DFT results

Within HSE06, Cs2TiI6 (Fm-3m) is found to have a computed energy band gap of 1.79 eV. Experimentally, Cs2TiI6 (Fm-3m) has a band gap of 1.02 eV.
rhombohedral CsHoS2 (R-3m, #166) was studied in r2SCAN (remark: 4f levels left out), where its computed energy band gap equals 2.51 eV.
Within r2SCAN, LiSrBi (Pnma) is found to have a computed energy band gap of 0.96 eV.
Within HSE06, trigonal RbInMo2O8 (rubidium indium molybdate) (P-3m1, #164) is found to have a computed energy band gap of 5.85 eV.
cubic Ba2PdTeO6 (Fm-3m, #225) was studied in HSE06, where its computed energy band gap equals 1.81 eV.
Ca2SnBr6 (P-3m1) was studied in HSE06, where its computed energy band gap equals 3.04 eV.
Within r2SCAN, Nb7Cu (R-3m) is found to have a computed energy band gap of 0.00 eV.
Within r2SCAN, SrPa2O6 (Cmmm) is found to have a computed energy band gap of 2.70 eV.
rhombohedral CdPoO3 (R-3, #148) was studied in HSE06, where its computed energy band gap equals 2.56 eV.
BaZnOS (Cmcm) (start: r²SCAN) was studied in GW (G0W0@r2SCAN), where its computed energy band gap equals 3.87 eV. When it is measured, the band gap is 3.9 eV (powder, diffuse reflectance).
Within r2SCAN+U, MnAlO3(OH) (Pmn21) is found to have a computed energy band gap of 2.02 eV.
monoclinic Sr3BiO3I3 (P2_1/m, #11) was studied in DD-r2SCANH with spin-orbit coupling, where its computed energy band gap equals 5.53 eV.
rhombohedral Na2TeI6 (R-3, #148) was studied in HSE06, where its computed energy band gap equals 2.48 eV.
Within DD-r2SCANH with spin-orbit coupling, cubic Cs2TlBiF6 (Fm-3m, #225) is found to have a computed energy band gap of 4.46 eV.
Within HSE06, orthorhombic ordered Cs0.75Li0.25Au (Pmmn, #59) is found to have a computed energy band gap of 1.07 eV.
trigonal TeSe2 (P-3m1, #164) was studied in HSE06 with spin-orbit coupling, where its computed energy band gap equals 0.14 eV.
Cs2InSbBr6 (Fm-3m) was studied in HSEsol, where its computed energy band gap equals 0.34 eV.
orthorhombic Sr2CdZrO5 (Ima2, #46) was studied in r2SCAN, where its computed energy band gap equals 2.81 eV.
Within r2SCAN, Cs2AgF6 (Cmc21) is found to have a computed energy band gap of 0.73 eV.
orthorhombic Cs2TiTe3 (Cmcm, #63) was studied in HSE06, where its computed energy band gap equals 1.17 eV.
Within PBEsol, monoclinic Li2Mg2GeO5 (P2_1, #4) is found to have a computed energy band gap of 3.54 eV.
rhombohedral RbSbF6 (rubidium hexafluoroantimonate) (R-3, #148) was studied in HSE06, where its computed energy band gap equals 8.11 eV.
elpasolite cesium sodium lanthanum chloride was studied in HSE06, where its computed energy band gap equals 6.56 eV.
Hf2Hg (I4/mmm) was studied in r2SCAN, where its computed energy band gap equals 0.00 eV.